Crystal & Symmetry & Case & Theory & Remark & Result & measured \\
\hline
AgLa6Mg5 & No. 65 & - & BEEF-vdW & - & mean density of states in a window of roughly ±0.4 eV centred on EF 1.117 states/eV per atom & - \\
BiCl6CsMn(11-20) surface & No. 149 & 10.2 Å thick film & r²SCAN+rVV10 & - & maximum site-projected spin moment 4.540 Bohr magnetons & - \\
Nb3Sn2V4(11-20) surface & No. 164 & 9.0 Å thick film & DFT (LDA) & - & vacuum work function 4.20 eV & - \\
SnReS4 & Pmma & sheet, 2 layers & r²SCAN+rVV10 & - & vacuum work function 3.49 eV & - \\
BeCsF3(100) surface & No. 19 & 9.6 Å thick film & PET-MAD-S 1.6 (machine-learned potential) & doubtful & surface energy σ 0.32 J m⁻² & - \\
Ni3Fe & P4/nmm & Pd substituting for Ni (site 1 of 3), 4.17% Pd & DFT (r2SCAN) & - & lattice constant a 2.481 Å; unit-cell parameter c 14.32 Å; average distance from the dopant site to its 12 nearest neighbors 2.512 Å; volume change per atom 1.629 % & - \\
AlCuZn2(100) surface & No. 139 & 7.5 Å thick film & hybrid DFT (HSE06) & doubtful: it includes the strain energy of another functional's geometry & surface energy σ 1.11 J m⁻² & - \\
RuNi2Cu & P4/mmm & - & OFR2 & doubtful: it includes the strain energy of another functional's geometry & formation energy per atom 0.08 eV per atom & - \\
Cu2InMg & - & (110) film, ca. 11 Å thick, outermost copper exchanged for zinc & BEEF-vdW & doubtful & vacuum work function 4.25 eV & - \\
Ni2Si6Ti(10-10) surface & No. 164 & 6.4 Å thick film & hybrid DFT (HSE06) & - & computed electronic band gap 0.00 eV & - \\
Hf3N4Zr2 & No. 12 & - & DFT (r2SCAN) & - & lattice constant a 10.62 Å; b lattice parameter 3.205 Å; unit-cell parameter c 7.938 Å; crystallographic density Dx 10.89 g cm⁻³; average nearest-neighbor distance 2.231 Å; β angle of the conventional unit cell 119.2 deg & - \\
Zr3Cu4Si4 & C2/m & W substituting for Zr (12-fold site), 1 in 9 & DFT (r2SCAN) & - & lattice constant a 7.494 Å; b lattice parameter 12.98 Å; unit-cell parameter c 3.867 Å; average distance from the dopant site to its 12 nearest neighbors 2.803 Å; volume change per atom -1.404 % & - \\
15R-SZn & - & - & DFT (r2SCAN) & - & cell volume per atom 19.6 Å3/atom & volume 19.85 Å³/atom (15-layer polytype, diffraction) \\
Ag3CuLiZn4 & No. 44 & - & SevenNet-0 (machine-learned potential) & - & cell volume per atom 15.4 Å3/atom & - \\
C4SiTaTi2 & No. 156 & - & MGGAC & - & mean density of states in a window of roughly ±0.2 eV centred on EF 0.264 states/eV per atom & - \\
ordered Sn1.5GeSi0.5N4 & No. 8 & neutral Ge_{Sn} (4-fold site), 28 atoms per supercell & DFT-PBEsol & - & computed max. energy gap near EF 0.589 eV; computed E_LUMO − E_HOMO 0.589 eV & - \\
Au6MgPd(110) surface & No. 69 & 4.7 Å thick film & hybrid DFT (HSE06) & - & computed electronic band gap 0.00 eV & - \\
MgN2Ti(10-10) surface & No. 166 & 4.3 Å thick film & DFT-PBEsol & - & vacuum work function 3.94 eV & - \\
AsP3Sc8Se4 & No. 166 & - & SevenNet-0 (machine-learned potential) & - & incompressibility 82 GPa & - \\
B6Y & No. 221 & - & DFT (r2SCAN) & - & lattice constant a 4.089 Å & a = 4.1 Å (cubic) \\
HgPd(110) surface & No. 198 & 11.0 Å thick film & MS-PBEl & doubtful: it includes the strain energy of another functional's geometry & surface energy σ 0.74 J m⁻² & - \\
Ba2MgSn6(10-10) surface & No. 164 & 6.0 Å thick film & DFT-PBEsol & - & computed electronic band gap 0.00 eV & - \\
FeMn2S4 & Cm & - & DFT (r2SCAN) & - & mean density of states in a window of roughly ±0.4 eV centred on EF 0.308 states/eV per atom; near-EF spin polarization -2.78 %; maximum site-projected spin moment 4.155 Bohr magnetons & - \\
BaSr3O8 & Pmm2 & - & DFT (r2SCAN) & - & cell volume per atom 18.5 Å3/atom & - \\